DFT results

With SCAN, we obtain for NiAs-type beryllium selenide a cell volume per atom of 15 Å^3/atom.

Calculations on AlNbO6Pb2 (P4/mmm, no. 123) ((001) in-plane biaxial strain of +1.5%) with GGA-PBE yield a hole effective mass m_h* harmonically averaged over directions of 0.405 m0.

With GGA-PBE, we obtain for a two-dimensional crystal of BiGeInSe4 an average nearest-neighbor distance of 2.766 Å, a thickness excluding van der Waals radii of 10.40 Å, a unit-cell parameter a of 4.037 Å and an average first-shell bond length around the Se site of 2.919 Å.

Calculations on GeSi2Sn (P-4m2, no. 115) (uniaxially strained by -0.8% along [110]) with GGA-PBE yield a unit-cell parameter a of 4.109 Å, a unit-cell edge length c of 5.862 Å, a mass per unit volume of 4.152 g/cc, an average nearest-neighbor distance of 2.494 Å, a d_min(Sn–first shell) of 2.588 Å and a maximum distance from Sn to its first-shell neighbors of 2.588 Å.

Calculations on BaBi2Mg2 (P-3m1, no. 164) with DFT-LDA yield a cell volume per atom of 33 Å^3/atom. As measured, it has a volume of 33.63 Å³/atom (diffraction).

With vdW-DF, we obtain for N3Nb2Ta (P-3m1, no. 164) (under 2.5 GPa) an average DOS within approximately ±0.2 eV of the Fermi level of 0.452 states/eV per atom.

Calculations on Bi2CrFe (P-3m1, no. 164) with optB88-vdW (remark: doubtful: it includes the strain energy of another functional's geometry) yield a ΔE_f of 0.4 eV/atom.

Calculations on ilmenite cadmium metastannate (R-3, no. 148) with rSCAN yield a cell volume per atom of 13 Å^3/atom.